* LiAlS2 [P3m1], (11-20) surface, 11.3 Å film: PBEsol+D3 ionisation energy 5.89 eV
* hexagonal LaCl3 [P63/m], (0001) surface, 6.6 Å film: DFT (r2SCAN) ionisation energy 7.17 eV
* zinc-blende MgSe [F-43m], (110) surface, 4.2 Å film: DFT (PBE) ionisation energy 6.41 eV
* Na2Ag3Cl5 [C2/m], (010) surface plane, film 5.9 angstroms in thickness: DFT (r2SCAN) ionisation energy 5.56 eV
* Ga2InSb3 [P3m1], (11-20) surface, 6.6 Å film: DFT (PBEsol) ionisation energy 4.64 eV
* P-gold(I) bromide, freestanding sheet, 3 monolayers: r2SCAN+D3(BJ) ionisation energy 5.49 eV
* BaNCSCl [P21/m], (010) surface plane, film 6.9 angstroms in thickness: optB86b-vdW ionisation energy 5.52 eV
* rock-salt ZnO [Fm-3m], (001) surface, 12.8 Å film: PBE+D3(BJ) ionisation energy 5.07 eV [experiment: ZnO (P63mc): ionisation energy = 7.92 eV]
* BN (boron nitride) [P-6m2], freestanding sheet, 3 monolayers: DFT (LDA) ionisation energy 6.07 eV
* ZnGeCl6 [C2], freestanding sheet, 1 layer thick: PBEsol+D3 ionisation energy 7.45 eV
* ordered MgS0.5Se0.5 [P4/mmm], (110) surface plane, film 8.0 angstroms in thickness: r2SCAN+rVV10 ionisation energy 5.76 eV
* Al3P2As, (100) film, about 8 Å thick ({110} on the underlying cubic axes), with N for the outermost As: optB86b-vdW ionisation energy 5.41 eV
* zinc-blende indium phosphide, (110) surface plane, film 6.2 angstroms in thickness: HSEsol ionisation energy 5.64 eV [experiment: ionisation energy = 5.85 eV ((110) face, photoemission)]
* InAl3AsBi3 [Cm], (010) surface, 11.1 Å film: DFT (PBEsol) ionisation energy 4.49 eV
* ordered CdS0.5Se0.5 [P4/nmm], (100) surface plane, film 10.0 angstroms in thickness: DFT (r2SCAN) ionisation energy 4.71 eV
* chalcopyrite copper indium diselenide, (110) surface plane, film 4.1 angstroms in thickness: HSEsol ionisation energy 5.94 eV [experiment: CuInSe2 (I-42d): ionisation energy = 5.65 eV (single crystal, (011) face, photoelectron spectroscopy)]
* GeSi2N4 [P21/m], (010) surface plane, film 4.4 angstroms in thickness: HSE06@PBE ionisation energy 6.77 eV
* GeSc2Se2Te2 [Imm2], (010) surface plane, film 8.7 angstroms in thickness: DFT (PBE) ionisation energy 4.85 eV
* R8 tin [R-3], (11-20) surface plane, slab thickness 7.0 Å, H-passivated: RPBE+D3 ionisation energy 4.52 eV
* ordered Ga0.4Al0.6As [R3m], (11-20) surface plane, film 8.1 angstroms in thickness: DFT (LDA) ionisation energy 5.26 eV
* MoSTe [P-3m1], freestanding sheet, 1 layer thick: HSE06@PBE (remark: doubtful) ionisation energy 4.64 eV
* TiO2 (titanium dioxide), (100) surface slab, thickness ≈ 9 Å: DFT (PBE) ionisation energy 7.67 eV
* NaLiNb2Br12 [Pc], sheet, 1 layer: DFT (LDA) ionisation energy 6.74 eV
* ZrSiO4 (zirconium silicate) [I-4m2], (100) surface plane, film 7.5 angstroms in thickness: HSE06@PBE ionisation energy 7.10 eV